Hf2IrAl8 (space group P4/mmm) / r2SCAN meta-GGA / cell volume per atom 16.8 A^3/atom
Fe15CoP64 (space group C2) / r2SCAN meta-GGA / cell volume per atom 14.1 A^3/atom
CaCuBi (space group P63/mmc) / r2SCAN meta-GGA / cell volume per atom 24.8 A^3/atom
L12 MnZn3 (space group Pm-3m) / r2SCAN meta-GGA / cell volume per atom 13.8 A^3/atom; vs expt.: volume = 14.38 Å³/atom (diffraction)
HfNb2C2N (space group Immm) / r2SCAN meta-GGA / cell volume per atom 11.5 A^3/atom
HfNi3 (space group Pmmn) / r²SCAN+rVV10 / cell volume per atom 12.6 A^3/atom
NdThCo4 (space group R3m) / r2SCAN meta-GGA / cell volume per atom 16.3 A^3/atom
La12Ga20O47S (space group P1) / HSE06 hybrid DFT / cell volume per atom 12.8 A^3/atom
ordered Ba0.875Sr0.125NiF4 (space group P1) / r²SCAN+U / cell volume per atom 14.4 A^3/atom
Na2GeSe3 (space group P21/c) / r²SCAN+rVV10 / cell volume per atom 25.9 A^3/atom
Au2InGe (space group Pmmn) / r2SCAN meta-GGA / cell volume per atom 20.8 A^3/atom
La2BiN (space group P4/nmm) / r²SCAN+rVV10 / cell volume per atom 27.5 A^3/atom
scheelite-type barium tungsten oxide / r2SCAN meta-GGA / cell volume per atom 16.9 A^3/atom
alpha-gallium(III) phosphate (space group P3121) / r2SCAN meta-GGA / cell volume per atom 12.8 A^3/atom; vs expt.: volume = 12.60 Å³/atom (173 K, diffraction)
Sc3Rh2In3 (space group P-62m) / r²SCAN+rVV10 / cell volume per atom 19.5 A^3/atom
RbY(SeO4)2 (space group I-4) / r2SCAN meta-GGA / cell volume per atom 13.5 A^3/atom
TiRhZn (space group P-3m1) / r2SCAN meta-GGA / cell volume per atom 14.4 A^3/atom
AuSi31 (space group Cm) / r²SCANh / cell volume per atom 20.1 A^3/atom
LiHf2Re (space group Fm-3m) / r2SCAN meta-GGA / cell volume per atom 17.5 A^3/atom
ScGaO3 (space group P63cm) / HSE06 hybrid DFT / cell volume per atom 10.9 A^3/atom
Y2N (space group P-3m1), NM calculation / rev-vdW-DF2 / cell volume per atom 20.8 A^3/atom
Ti5CuSn3 (space group P63/mcm) / DFT (PBEsol) / cell volume per atom 17.3 A^3/atom
LaPd2Al2 (space group P4/nmm) / r2SCAN meta-GGA / cell volume per atom 19.7 A^3/atom
BiNb3Te3 (space group P63/m) / r²SCAN+rVV10 / cell volume per atom 26.4 A^3/atom